Calculated properties

1. Ti5In2Bi (space group I4/mmm): DFT-r2SCAN volume 19.0 Å³ per atom
2. CrMnRhGe (space group F-43m): DFT-r2SCAN volume 13.7 Å³ per atom
3. Zr6RhAs2 (space group P-62m): DFT-r2SCAN volume 20.0 Å³ per atom
4. Sr2HfPt4Ga3 (space group P-4m2): DFT-r2SCAN volume 20.4 Å³ per atom
5. SrCu4Sn12 (space group Im-3): DFT-r2SCAN volume 24.2 Å³ per atom
6. CrPd6Zn (space group P4/mmm): DFT-r2SCAN volume 14.6 Å³ per atom
7. ZrCoRuGa (space group F-43m): DFT-r2SCAN volume 14.6 Å³ per atom
8. AgRuBrCl6 (space group P1): r2SCAN+rVV10 volume 28.0 Å³ per atom
9. Y2Cu3Zn (space group Cm): DFT-r2SCAN volume 18.1 Å³ per atom
10. YPt3Zn2 (space group P6/mmm): DFT-r2SCAN volume 17.3 Å³ per atom
11. Ca2RhCuSn4 (space group Amm2): DFT-r2SCAN volume 22.6 Å³ per atom
12. HfAlB4 (space group Immm): DFT-r2SCAN volume 9.4 Å³ per atom
13. ZrN2I4 (space group P-1): r2SCAN+rVV10 volume 35.2 Å³ per atom
14. CoMoPoO6 (space group P21212): r2SCAN+U+rVV10 volume 12.9 Å³ per atom
15. Zr5O2N (space group C2/c): DFT-r2SCAN volume 15.0 Å³ per atom
16. La2Pt6Si (space group C2/m): DFT-r2SCAN volume 18.8 Å³ per atom
17. NpMn2 (space group Fd-3m): DFT-r2SCAN volume 17.2 Å³ per atom [measured: volume = 15.75 Å³/atom (diffraction)]
18. ordered Sr0.5Ca0.5F2 (space group I41/amd): DFT-r2SCAN volume 14.8 Å³ per atom
19. La4FeAl (space group P-1): DFT-r2SCAN volume 30.1 Å³ per atom
20. CoFeCrO4 (space group P4122): r2SCAN+U volume 10.6 Å³ per atom
21. CsCdPuCl6 (space group Imma): r2SCAN+U volume 37.5 Å³ per atom
22. ZnSb2O3Cl2 (space group Pnma): r2SCAN+rVV10 volume 18.9 Å³ per atom [measured: volume = 19.29 Å³/atom (298 K, diffraction)]
23. KHTeOF4 (space group P21): DFT-r2SCAN volume 15.4 Å³ per atom
24. CuAuIn (space group Imma): DFT-r2SCAN volume 17.4 Å³ per atom
25. CsTlF2 (space group C2/m): DFT-r2SCAN volume 25.0 Å³ per atom
26. Zr3In (space group Pm-3n): DFT-r2SCAN volume 22.5 Å³ per atom [measured: Zr3In (Pm-3m): volume = 22.18 Å³/atom (diffraction)]
27. Cs2SrU3Se8 (space group R3m): r2SCAN+rVV10 volume 39.5 Å³ per atom
28. Er2MgS4 (space group Fd-3m): DFT-r2SCAN volume 24.1 Å³ per atom
29. Ba3Zn5Sc2O11 (space group F-43m): DFT-r2SCAN volume 13.9 Å³ per atom
30. SrRh2Sn (space group P63/mmc): DFT-r2SCAN volume 22.9 Å³ per atom
31. Ca2IrCuGa (space group Imm2): DFT-r2SCAN volume 20.4 Å³ per atom
32. Na2MoCl6 (space group R-3): r2SCAN+U+rVV10 volume 24.4 Å³ per atom